Crystal  Space group  System  Theory  Remark  Result  experiment
TiMo2ReS8  Pmm2  +1% biaxial strain in the (010) plane  LDA  -  theoretical bandgap 0.00 eV  -
MgO3Zn2  P3m1  P3m1-type order, 17% pairs of dissimilar atoms  PBE+D3(BJ)  doubtful: it includes the strain energy of another functional's geometry  total energy with respect to the P63mc-ordered phase 1.969 meV atom⁻¹  -
wurtzite cadmium sulphide  -  -  PBE  without LO-TO splitting  highest phonon wavenumber at q = 0 (without LO–TO splitting) 281 cm^-1  CdS (F-43m): highest zone-centre phonon = 246 cm⁻¹ (film, 4.1 nm, 100 K, in situ resonant Raman)
PbRuO3  I4/mcm  -  SevenNet-l3i5 (machine-learned potential)  -  atomic volume 12.8 Å3/atom  -
rock-salt TiN  Fm-3m  +3% biaxial strain in the (110) plane, other dimensions held  PET-OMAD-S (machine-learned potential)  -  energy difference ΔE with respect to the unstrained lattice 31.93 meV atom⁻¹; average in-plane stress (σxx + σyy)/2 (tensile > 0) 16.54 GPa  -
MoNb  Cmmm  -  r2SCAN+D3(BJ)+SOC  -  atomic volume 16.4 Å3/atom  -
Pb2CoReO6  I4/m  -  PBE+U  doubtful  total magnetic moment per atom 0.21 μB per atom  -
Cd4MgS6Zn  P3m1  -2.4% (10-10) biaxial strain  r2SCAN  -  c-axis lattice parameter 19.56 Å; density 4.316 g/cm³; ⟨dNN⟩ 2.449 Å; min. Cd–1NN distance 2.508 Å; largest Cd–ligand distance in the first coordination shell 2.528 Å; strain perpendicular to the (10-10) plane 2.723 %  -
CuPt-ordered GaAs0.5Sb0.5  -  under uniaxial strain of -1.5% in the [0001] direction  PBEsol  -  atomic volume 25.6 Å3/atom  -
In6N5P  Cm  -  PET-OMat-S (machine-learned potential)  without LO-TO splitting  highest phonon wavenumber at q = 0 (without LO–TO splitting) 540 cm^-1  -
Ag3Zn  Pm-3m  -  LDA  -  atomic volume 15.4 Å3/atom  -
ordered HfGe0.5Si0.5O4  C2/m  -  mBJ  -  theoretical bandgap 3.55 eV  -
indium (In)  Im-3m  -  PBEsol  -  density of states N(E) averaged over approximately EF ± 0.2 eV 0.451 states/eV per atom; mean magnitude of the group velocity on the Fermi surface 15.32 10⁵ m/s  -
ordered Sn0.25Si0.25Ge0.5  Fmm2  +3% (001) biaxial strain  optB88-vdW  -  atomic volume 28.8 Å3/atom  -
diamond-cubic Ge  Fd-3m  -  r2SCAN  -  compression modulus 72 GPa  bulk modulus = 77.2 GPa (isothermal)
TiO2  Pca21  on the lattice of HfO2  LDA  without LO-TO splitting  highest phonon wavenumber at q = 0 (without LO–TO splitting) 714 cm^-1  unstrained TiO2 (rutile, P42/mnm): highest zone-centre phonon = 826 cm⁻¹ (Raman-active B2g mode)